Calculated properties

HSE06 gives RbCdCl3 (rubidium cadmium chloride) [P63/mmc, No. 194] ((10-10) biaxial strain, ε = -0.75%) a calculated smallest direct gap of 4.918 eV, an energy relative to the unstrained cell of 0.339 meV/atom and a mean in-plane stress, positive in tension of -0.249 GPa. HSE06 gives PbCdZn6Se8 (lead cadmium zinc selenide) [P-42m, No. 111] a calculated smallest direct gap of 2.042 eV. r2SCAN+D3(BJ)-ATM predicts that TiSi3C4 [Pmm2] (-0.5% biaxial strain in the (001) plane) has a calculated smallest direct gap of 1.757 eV. HSE06 predicts that In2AlAs2Sb [P3m1] (on the lattice of In2AlP2Sb) has a calculated smallest direct gap of 0.368 eV. HSE06 predicts that ordered Ga0.25Sc0.25In0.5N [Cmmm, No. 65] has a calculated smallest direct gap of 1.986 eV. HSE06 gives Li4RaSb2 (lithium radium antimonide) [R-3m, No. 166] a calculated smallest direct gap of 1.526 eV. Experiment gives GaS (P63/mmc) a smallest direct gap of 2.92 eV (modulated reflectance at room temperature). r2SCAN50 gives beta-GaS [P63/mmc] a calculated smallest direct gap of 5.284 eV. RS-DDH gives Cs2MgBrClI2 [Immm, No. 71] a calculated smallest direct gap of 5.587 eV. r2SCAN+D3(BJ)-ATM gives CuZn2GaTe4 (copper zinc gallium telluride) [I-42m, No. 121] (constrained to the CuCd2GaTe4 lattice) a calculated smallest direct gap of 0.708 eV. HSE06 gives ordered Mg0.25Cd0.5Zn0.25Se [P-42m, No. 111] a calculated smallest direct gap of 2.141 eV and a hole mass (harmonic mean over directions) of 0.349 m_e. HSE06 predicts that CdSnZn2Te4 (cadmium tin zinc telluride) [I-4, No. 82] has a calculated smallest direct gap of 1.850 eV. SCAN0 gives YSeO3F [P21/m, No. 11] a calculated smallest direct gap of 6.516 eV. B3PW91 predicts that NaGaO2 (sodium gallium oxide) [R3m, No. 160] has a calculated smallest direct gap of 5.264 eV. LDA predicts that ordered Sc0.5Al0.5N [P4/mmm, No. 123] ((001) biaxial strain, ε = -2.4%) has a calculated smallest direct gap of 0.483 eV. RS-DDH gives Lu2C3N6 [R-3c, No. 167] (uniaxial [1-100] strain of +1.6%, laterally clamped) a calculated smallest direct gap of 6.433 eV. In experiments on unstrained Mg2SiO4 (forsterite, Pnma), the optical gap is 7.5 eV (single crystal, onset of absorption, possibly excitonic, band gap may be higher, optical transmission). DSH gives Mg2SiO4 [P-3m1, No. 164] ((0001) biaxial strain, ε = +0.5%) a calculated smallest direct gap of 8.768 eV.